Simulation summary

DFT (PBE) predicts that titanium orthosilicate (Cmmm, #65) (-1.5% uniaxial strain along [100]) (remark: without LO-TO splitting) has a top optical phonon of 838 cm⁻¹. DFT (PBE) gives YScGa₄Al₂N₈ (I-4m2, #119) a calculated band gap of 1.71 eV. DFT (PBE) predicts that Au₃Ag₃In₂Sn (P3m1, #156) has a lattice constant a of 4.675 Å, a lattice constant c of 11.09 Å, a density of 9.994 g/cm³ and a mean distance to the nearest neighbour of 2.767 Å. PBE0@PBE gives NaNbO3 (Pna21) (+1.5% biaxial strain in the (001) plane) a calculated band gap of 5.26 eV. As measured, unstrained NaNbO3 (Pbcm) has a band gap of 3.78 eV (295 K, spectroscopic ellipsometry). GW (G0W0 from PBE) predicts that NaLi₅Bi₂ (P3m1, #156) (on the lattice of NaLi5Sb2) has a calculated band gap of 0.94 eV. PBEsol+D3 predicts that Li₄CuAsF₃ (P6/mmm, #191) has a density of states within about 0.2 eV of the Fermi level of 0.442 states/eV per atom. r2SCAN meta-GGA gives MnZnO₃ (R32, #155) a net moment of 0.00 μB per atom. MACE-MPA-0 (machine-learned potential) predicts that Ge₂SeS (Pmc2₁, #26) has an energy of formation of -0.22 eV per atom. DFT-LDA gives Ge₂STe (Pm, #6) (-1.6% biaxial strain in the (001) plane) a volume of 22.8 Å³ per atom. DFT (PBEsol) predicts that BaSrHf2O6 (P4/mmm) (+1.2% shear strain between [110] and [001]) (remark: doubtful: the result may have an error that comes from the set-up or the analysis) has a mean electron mass of 0.47 electron masses. DFT (PBE) predicts that Li2Si (R-3m) has a density of states within about 0.2 eV of the Fermi level of 0.184 states/eV per atom. optB88-vdW gives VWGe₂Si₂ (P4/mmm, #123) (-1% biaxial strain in the (001) plane) a volume of 14.3 Å³ per atom.